DFT results

LaCu2InO4 [P-3m1] by vdW-DF-C09 → Hill shear modulus 21.69 GPa, Hill Young's modulus E_H 61.26 GPa, elastic stiffness constant C11 151.3 GPa, elastic stiffness constant C12 79.37 GPa, elastic stiffness constant C13 94.54 GPa
trigonal MgCd2Zn3O6 [P3m1] by DFT (PBEsol) → Hill shear modulus 27.48 GPa, Hill Young's modulus E_H 76.64 GPa, elastic stiffness constant C11 166.0 GPa, elastic stiffness constant C12 94.42 GPa, elastic stiffness constant C13 89.04 GPa, elastic stiffness constant C33 222.4 GPa
monoclinic La2YLuPSbBi2 [Pm] by PET-OMAD-S (machine-learned potential) → Hill shear modulus 21.07 GPa, Hill Young's modulus E_H 55.92 GPa, frequency of the highest optical mode at Γ in the computed cell 210.0 cm⁻¹, ΔE_mix vs. P2/m La2Y2PSbBi2 and P2/m La2Lu2PSbBi2 -0.010 meV per atom, polycrystalline Poisson's ratio ν (Hill average) 0.327, polycrystalline longitudinal sound velocity 3.274 km s⁻¹
B2 ZnY by PET-OMAD-S (machine-learned potential) → Hill shear modulus 30.30 GPa, Hill Young's modulus E_H 77.68 GPa, elastic stiffness constant C11 83.12 GPa, elastic stiffness constant C12 47.38 GPa, elastic stiffness constant C44 43.16 GPa, polycrystalline Poisson's ratio ν (Hill average) 0.282; vs measured: C11 = 99.7 GPa (single crystal, single-crystal measurement), C12 = 46.5 GPa (single crystal, single-crystal measurement), C44 = 47.3 GPa (single crystal, single-crystal measurement)